At the PBEsol level, Mo2NbCN2 (space group No. 156) (on the lattice of Ta2NbCN2) shows a phonon-limited resistivity at 300 K of 33.8 μΩ cm. At the LDA level, half-Heusler HfPtGe shows a static dielectric constant of 20.1. At the PBEsol level, K4ICl3 (space group No. 221) shows a longitudinal speed of sound in a polycrystal of 3.393 km/s, a transverse speed of sound in a polycrystal of 1.892 km/s and an elastic Debye temperature of 193.0 K. According to r2SCAN, W2PdB2 (space group No. 71) has a lowest optical phonon at the zone centre (negative if imaginary) of 119.7 cm⁻¹. According to LDA, BN (space group No. 187) (-3% biaxial strain in the (0001) plane) has a volume of 8.1 Å³/atom. Experiment gives unstrained BN (F-43m) a volume of 5.91 Å³/atom (diffraction). At the PBEsol level, B4SbP3 (space group No. 215) shows a bulk modulus of 148 GPa. According to LDA, RuO2 (space group No. 136) (+1% biaxial strain in the (001) plane) has a theoretical band gap of 0.00 eV. Measurements on unstrained RuO2 (rutile, P42/mnm) find a band gap of 0 eV (metallic, no gap). According to PBE, rock-salt CsCl (space group Fm-3m) has a volume of 45.2 Å³/atom. In the lab, it shows a volume of 43.24 Å³/atom (diffraction). At the r2SCAN level, TiMoN2 (space group No. 44) shows a theoretical band gap of 0.00 eV. According to PBEsol, wurtzite GaN (space group P63mc) (+1.6% biaxial strain in the (11-20) plane) (remark: doubtful) has a mean in-plane stress, positive in tension of 6.234 GPa. According to PBEsol, infinite-layer CaCuO2 has a resistivity times mean free path, ρλ (in the basal plane) of 12.27 10⁻¹⁶ Ω m² and a resistivity times mean free path, ρλ (along c) of 851.2 10⁻¹⁶ Ω m². At the PET-OMAD-S (machine-learned potential) level, In2PAs (space group No. 115) shows a shear modulus (Hill average) of 27.95 GPa, a Young's modulus (Hill average) of 72.44 GPa, an elastic constant C11 of 103.5 GPa, an elastic constant C12 of 26.62 GPa, an elastic constant C13 of 47.06 GPa and an elastic constant C33 of 83.21 GPa. At the r2SCAN level, ScSe (space group No. 225) (on the lattice of ScS) (remark: doubtful) shows a phonon-limited resistivity at 300 K of 22.8 μΩ cm. At the GFN1-xTB (tight binding) level, zinc-blende AlP (-1.2% biaxial strain in the (001) plane) shows an energy relative to the unstrained cell of 1.982 meV/atom and a mean in-plane stress, positive in tension of -1.270 GPa. At the PBEsol level, Cu3TaS4 (space group I-42m) (remark: without LO-TO splitting) shows a highest zone-center phonon frequency of 411 cm-1. Measurements on Cu3TaS4 (P-43m) find a highest zone-centre phonon of 413 cm⁻¹ (nanostructure, Raman). According to PBEsol, hcp Re (space group P63/mmc) (+3% biaxial strain in the (10-10) plane, other dimensions held) (remark: doubtful) has a mean Fermi velocity of 4.838 10⁵ m/s. According to RPBE, Li3As (space group No. 194) (+3% uniaxial strain along [0001]) has an energy relative to the unstrained cell of 3.679 meV/atom and a uniaxial stress, positive in tension of 2.172 GPa. According to LDA, SrCu2Si2 (space group No. 139) has a volume of 16.4 Å³/atom. When SrCu2Si2 (I4/mmm) is measured, the volume is 17.64 Å³/atom (diffraction). At the PBE level, zinc-blende ZnSe (-2% biaxial strain in the (111) plane) shows a lowest optical phonon at the zone centre (negative if imaginary) of 201.2 cm⁻¹. At the PBEsol level, hexagonal Li3P (space group P63/mmc) (-1% biaxial strain in the (0001) plane) (remark: doubtful) shows a volume of 14.1 Å³/atom. Experimentally, unstrained Li3P (P63/mmc) has a volume of 14.63 Å³/atom (167 K, diffraction). According to PBE, Ga (space group No. 64) (+1% uniaxial strain along [100], other dimensions held) (remark: doubtful) has an energy relative to the unstrained cell of 0.561 meV/atom. According to MACE-MPA-0 (machine-learned potential), MgZnO2 (space group No. 156) (-0.75% biaxial strain in the (0001) plane) has a volume of 12.2 Å³/atom. According to PBE, defect chalcopyrite HgIn2Te4 (space group No. 82) has a mean electron effective mass of 0.06 m_e. At the PBEsol level, HgZn2S3 (space group No. 156) shows an elastic constant C13 of 48.58 GPa, an elastic constant C33 of 131.6 GPa, an elastic constant C44 of 23.13 GPa, a Poisson's ratio (Hill average) of 0.337, a longitudinal speed of sound in a polycrystal of 4.325 km/s and a transverse speed of sound in a polycrystal of 2.145 km/s.